DFT results

monoclinic HNaO, (010) facet, 8.4 Å film by HSE06@PBE → E$_{vac}$ − E$_{VBM}$ 5.65 eV
MgZnO2 (space group R-3m), (11-20) surface, 9.1 Å film by PBE0@PBE → electron affinity χ 3.15 eV
calcite-type BO$_{3}$Sc by r²SCAN+rVV10 → theoretical widest DOS gap near the Fermi level E$_{F}$ 4.887 eV, theoretical gap between the highest occupied and lowest unoccupied levels 4.887 eV
KNaTa2O6 (space group R3) by PW91 → formation enthalpy -2.67 eV per atom
AlAu (space group P2$_{1}$/m, No. 11), (010) facet, 7.0 Å film by DFT-LDA (remark: doubtful: it includes the strain energy of another functional's geometry) → surface energy γ 1.25 J m⁻²
rock-salt TiN (space group Fm-3m), Se substituting for N, 1 in 16 by DFT-LDA (remark: doubtful: it includes the strain energy of another functional's geometry) → substitutional energy 5.86 eV
ordered PbS$_{0.5}$Se$_{0.5}$ (space group R-3m, No. 166), (11-20) facet, 6.4 Å film by GGA-PBEsol → surface energy γ 0.61 J m⁻²
FeS, 2D sheet by r2SCAN meta-GGA → density of states within about 0.4 eV of the Fermi energy 0.526 states/eV per atom
Br$_{3}$CsPb (space group I4/mcm, No. 140), (100) facet, 11.9 Å film by GGA-PBE → E$_{vac}$ − E$_{VBM}$ 5.47 eV [measured: Br3CsPb (Pnma): ionisation energy 5.8 eV (film)]
Mn4SbAs3 (space group P-6m2) by GGA-PBE → formation enthalpy -0.17 eV per atom
fluorite-type CoSi2 (space group Fm-3m), Sb substituting for Si, 1 in 16 by GGA-PBEsol → density of states within about 0.4 eV of the Fermi energy 0.320 states/eV per atom
MoN (space group P63/mmc), neutral O interstitial, under -0.8% of biaxial strain in the (0001) plane, 32-atom cell, Mo-rich by GGA-PBEsol → E$_{form}$ 3.08 eV
Al$_{2}$NP (space group P3m1, No. 156), neutral missing N atom, 36-atom cell, from the pure elements by GGA-PBE → E$_{form}$ 3.38 eV
Al$_{4}$CoNiRu$_{2}$ (space group R-3m, No. 166), neutral missing Al atom (8-fold site), 32-atom cell by GGA-PBEsol → mean radial displacement of the defect's first coordination shell (positive outward) -0.032 Å, displacement d$_{max}$ of the most displaced host atom 0.076 Å
AsNiP (space group Pca2$_{1}$, No. 29), neutral missing P atom, 24-atom cell by GGA-PBE → density of states within about 0.4 eV of the Fermi energy 0.282 states/eV per atom
Cd$_{3}$Mg$_{3}$S$_{5}$Se (space group P3m1, No. 156), neutral H interstitial, 36-atom cell by GGA-PBEsol → displacement d$_{max}$ of the most displaced host atom 0.282 Å
weberite-type La$_{3}$O$_{7}$Ta (space group Cmcm, No. 63) by r2SCAN meta-GGA → V/N 15.0 Å^3/atom
ordered Hf$_{0.5}$Zr$_{0.5}$N (space group P4/mmm, No. 123) by PET-OMAD-S (machine-learned potential) → Hill shear modulus 145.5 GPa, Young's modulus (Voigt–Reuss–Hill average) 366.8 GPa, stiffness matrix element C11 436.9 GPa, stiffness matrix element C12 225.9 GPa, stiffness matrix element C13 101.5 GPa, stiffness matrix element C33 564.0 GPa
SiGeO4 (space group I41md), (110) surface, 6.5 Å film by GGA-PBE → electron affinity χ 5.69 eV
PtSi$_{2}$Zr (space group Pmn2$_{1}$, No. 31), (100) facet, 8.1 Å film by WC → density of states within about 0.2 eV of the Fermi energy 0.376 states/eV per atom
AlB$_{2}$GaN$_{4}$ (space group P3m1, No. 156), Cd on the Ga site, 1 in 4 by GGA-PBE (remark: doubtful) → substitutional energy 4.45 eV
AlCo$_{2}$Pt (space group Pmmm, No. 47), (110) facet, 8.5 Å film by GGA-PBEsol → net spin moment 0.72 Bohr magnetons per atom
Mo$_{2}$NbS$_{8}$W (space group Cm, No. 8) by PET-OMat-S (machine-learned potential) (remark: doubtful: it includes the strain energy of another functional's geometry) → formation enthalpy -0.88 eV per atom
CHfNNb (space group P4/mmm, No. 123), neutral missing Hf atom, under +1.5% of biaxial strain in the (001) plane (on the ordered crystal's own axes), 32-atom cell, from the pure elements by GGA-PBE (remark: doubtful: it includes the strain energy of another functional's geometry) → E$_{form}$ 3.51 eV